DSH run on Cd2MgO7Zn4 [Cm], O_i^{×} defect, cell size N_atoms = 42 finished: calculated maximum gap around the Fermi energy = 3.335 eV, calculated electronic gap between occupied and empty levels = 3.335 eV
r2SCAN+D3(BJ)-ATM run on wurtzite-stannite Cu2GeS4Zn, W_Zn defect, 1/4 substitution finished: calculated maximum gap around the Fermi energy = 0.309 eV, calculated electronic gap between occupied and empty levels = 0.309 eV [observed: undoped Cu2GeS4Zn (orthorhombic, Pmn21): band gap = 2.04 eV]
r2SCANh run on scheelite-type O4VY, Y_V^{×} defect, cell size N_atoms = 24 finished: calculated maximum gap around the Fermi energy = 1.676 eV, calculated electronic gap between occupied and empty levels = 1.455 eV, total spin magnetic moment of the cell = 2 μ_B, max. atomic spin moment ms = 0.573 μ_B [observed: undoped O4VY (I41/amd): band gap = 3.8 eV]
HSE06 run on ordered SnS1.5Te0.5, two-dimensional crystal finished: calculated maximum gap around the Fermi energy = 1.311 eV, calculated electronic gap between occupied and empty levels = 1.311 eV
SCAN+rVV10 run on Al2N6Sc3Y [C2/m], Vac_N^{×} defect (next to 1 Al, 3 Sc and 2 Y), cell size N_atoms = 36 finished: calculated maximum gap around the Fermi energy = 0.512 eV, calculated electronic gap between occupied and empty levels = 0.000 eV
HSE12s run on Ca2O4Sn [Pbam], Mg_Sn defect, 1/4 substitution finished: calculated maximum gap around the Fermi energy = 2.761 eV, calculated electronic gap between occupied and empty levels = 1.845 eV, total spin magnetic moment of the cell = 2 μ_B, max. atomic spin moment ms = 0.825 μ_B [observed: undoped Ca2O4Sn (Pbam): band gap = 5.05 eV]
r2SCANh run on Si2CN4 [Pc], Fe substituting for Si, 1 in 8 (remark: doubtful) finished: calculated maximum gap around the Fermi energy = 2.141 eV
HSE06 run on Cd6S7Zn [F222], Ga_Cd defect (site 1 of 3), 1/12 substitution finished: calculated maximum gap around the Fermi energy = 1.723 eV, calculated electronic gap between occupied and empty levels = 0.000 eV
r²SCAN run on As2BaO8Ti [P-3], Ti_As^{×} defect, cell size N_atoms = 36 finished: calculated maximum gap around the Fermi energy = 3.451 eV, calculated electronic gap between occupied and empty levels = 0.000 eV
evGW0@PBEsol run on ordered ZnS0.25Te0.75 [Amm2], Te_i^{×} defect, cell size N_atoms = 32 finished: calculated maximum gap around the Fermi energy = 1.765 eV, calculated electronic gap between occupied and empty levels = 1.765 eV
r2SCAN+D3(BJ) run on ordered Sc0.5In0.125Ga0.375N [P3m1], Vac_Sc^{×} defect (site 4 of 4), cell size N_atoms = 48 finished: calculated maximum gap around the Fermi energy = 0.837 eV, calculated electronic gap between occupied and empty levels = 0.000 eV
HSE06 run on AgGeTaO5 [C2/c], Na substituting for Ag, 1 in 4 finished: calculated maximum gap around the Fermi energy = 4.022 eV, calculated electronic gap between occupied and empty levels = 4.022 eV
HSE06 run on GaIn6Sb7 [P1] finished: calculated maximum gap around the Fermi energy = 0.282 eV, calculated electronic gap between occupied and empty levels = 0.282 eV
HSE06 run on ordered CdS0.2Se0.8 [I-4], Se_i^{×} defect, cell size N_atoms = 30 finished: calculated maximum gap around the Fermi energy = 1.355 eV, calculated electronic gap between occupied and empty levels = 1.355 eV
HSE06 run on Hg2STe2Zn [Cm], Vac_S^{×} defect (next to 1 Hg and 3 Zn), cell size N_atoms = 36 finished: calculated maximum gap around the Fermi energy = 0.506 eV, calculated electronic gap between occupied and empty levels = 0.506 eV
r²SCAN run on tetragonal LaO4V [I4_1/amd], Cu_V defect, 1/6 substitution (remark: doubtful: two programs disagree under PBEsol) finished: calculated maximum gap around the Fermi energy = 1.697 eV [observed: undoped LaO4V (monoclinic monazite, P21/c): band gap = 3.5 eV (powder)]
HSE06 run on Al2F2K2O3 [C2/m] finished: calculated maximum gap around the Fermi energy = 5.733 eV, calculated electronic gap between occupied and empty levels = 5.733 eV
RS-DDH run on cubic MgO2, Be_Mg defect, 1/16 substitution finished: calculated maximum gap around the Fermi energy = 8.379 eV, calculated electronic gap between occupied and empty levels = 8.379 eV [observed: MgO2 (Pa-3): optical gap = 4.41 eV (nanostructure, UV-Vis absorption)]
DD-PBE0 run on Ag2HgSe2 [P-1], Au substituting for Ag, 1 in 14 finished: calculated maximum gap around the Fermi energy = 1.316 eV, calculated electronic gap between occupied and empty levels = 1.316 eV
HSE06 run on Li9NS3 [Pm-3m], Cd_Li defect (8-fold site), 1/36 substitution finished: calculated maximum gap around the Fermi energy = 2.344 eV, calculated electronic gap between occupied and empty levels = 0.922 eV, total spin magnetic moment of the cell = 1 μ_B, max. atomic spin moment ms = 0.179 μ_B
HSE06 run on CuPN2 [I-42d], As substituting for P, 1 in 10 finished: calculated maximum gap around the Fermi energy = 3.338 eV, calculated electronic gap between occupied and empty levels = 3.338 eV
HISS run on HfLa2O5 [Cmcm], Y_La defect, 1/8 substitution finished: calculated maximum gap around the Fermi energy = 5.821 eV, calculated electronic gap between occupied and empty levels = 5.821 eV
HSE06 run on NiAs-type MgTe [P63/mmc], Rh substituting for Mg, 1 in 18 finished: calculated maximum gap around the Fermi energy = 0.301 eV, calculated electronic gap between occupied and empty levels = 0.000 eV, total spin magnetic moment of the cell = 1 μ_B, max. atomic spin moment ms = 0.841 μ_B [observed: undoped MgTe (zincblende, F-43m): band gap = 3.4 eV (direct, low temperature)]
WC run on ordered CsNa0.5Li0.5Te [P-4m2], Cd_Na defect, 1/4 substitution finished: calculated maximum gap around the Fermi energy = 1.562 eV, calculated electronic gap between occupied and empty levels = 0.000 eV
LDA run on Na2HgSe2 [I4/mmm] finished: calculated maximum gap around the Fermi energy = 0.910 eV, calculated electronic gap between occupied and empty levels = 0.910 eV
r2SCANh run on ordered In0.375Ga0.625As [Pm], Ga_In^{×} defect (site 3 of 3), cell size N_atoms = 32 finished: calculated maximum gap around the Fermi energy = 0.777 eV, calculated electronic gap between occupied and empty levels = 0.777 eV
r2SCAN+rVV10 run on F6KLiRh [P312] (remark: doubtful: the run may have ended in a false, metastable or unconverged electronic or spin state) finished: calculated maximum gap around the Fermi energy = 2.584 eV, calculated electronic gap between occupied and empty levels = 0.000 eV
r²SCAN run on ordered Mg0.25Cd0.5Hg0.25Te [P3m1], Vac_Mg^{×} defect, cell size N_atoms = 32 finished: calculated maximum gap around the Fermi energy = 0.796 eV, calculated electronic gap between occupied and empty levels = 0.000 eV
mTASK run on Al3GaIn2Sb6 [Pmm2], Vac_Al^{×} defect (site 2 of 2), cell size N_atoms = 48 finished: calculated maximum gap around the Fermi energy = 1.077 eV, calculated electronic gap between occupied and empty levels = 0.000 eV
LDA run on C4CuK3N4 [R3c] finished: calculated maximum gap around the Fermi energy = 4.151 eV, calculated electronic gap between occupied and empty levels = 4.151 eV
r2SCAN0 run on Li3Ni2O6Sb [C2/m], Vac_Ni^{×} defect, cell size N_atoms = 36 finished: calculated maximum gap around the Fermi energy = 1.861 eV, calculated electronic gap between occupied and empty levels = 0.000 eV, total spin magnetic moment of the cell = 8 μ_B, max. atomic spin moment ms = 1.760 μ_B
r²SCAN run on cubic double perovskite ZnUBa2O6, neutral uranium-on-zinc antisite defect, 40-atom supercell (remark: doubtful: the cell isn't fully relaxed) finished: calculated maximum gap around the Fermi energy = 1.193 eV, calculated electronic gap between occupied and empty levels = 0.000 eV